{"compound": "Cu2ZnSnS4", "space_group": "I-4", "system": "-1.2% biaxial strain in the (001) plane", "method": "PBEsol+D3(BJ)", "volume [Å³ per atom]": 18.8, "lab value": "unstrained Cu2ZnSnS4 (I-4): volume 20.02 Å³/atom (293 K, diffraction)"}